Calculated properties

DFT-LDA predicts that Ba2YGaTe5 (space group Cmc21) has a unit-cell parameter a of 4.393 angstrom, a b lattice parameter of 19.698 angstrom and a c-axis lattice parameter of 13.720 angstrom. Experiment gives Ba2YGaTe5 (Cmc21) a = 4.441, b = 20.035, c = 14.053 Å (153 K, diffraction, on the paper's own axes). GGA-PBEsol gives KY(TeO3)2 (space group Pnma) a formation enthalpy of -1.93 eV per atom. r2SCAN0 gives SmAlO3 (space group Pnma) an ε(0) of 18.1. When it is measured, the static permittivity is 20.22 (by microwave dielectric measurement, on a dense polycrystal). HSEsol gives Fe3C-type Pd3Si a unit-cell parameter a of 5.758 angstrom, a b lattice parameter of 7.502 angstrom and a c-axis lattice parameter of 5.204 angstrom. In experiments on it, a = 5.735, b = 7.555, c = 5.26 Å (diffraction, on the paper's own axes). r2SCAN+rVV10 gives CaSi2B2O8 (space group Pnma) a unit-cell parameter a of 7.987 angstrom, a b lattice parameter of 7.721 angstrom and a c-axis lattice parameter of 8.746 angstrom. In experiments on CaSi2B2O8 (Pnma), a = 8.037, b = 7.722, c = 8.757 Å (298 K, diffraction, on the paper's own axes). vdW-DF3-opt2 predicts that antifluorite Li2Te (space group Fm-3m) has a computed bandgap of 2.43 eV. G0W0@HSE06 predicts that TlTaS3 (space group Pnma) (on the r2SCAN structure) has a computed bandgap of 1.40 eV. Measurements on it find a band gap of 0.78 eV (chain structure of edge-sharing double octahedra, powder, optical measurement). revPBE+D3 predicts that orthorhombic CuGeO3 (space group Pmma) has a computed minimum direct band gap of 1.07 eV. In experiments on CuGeO3 (dehydrated dioptase type, R-3), the band gap is 3.47 eV (powder, 300 K, UV-VIS reflectance).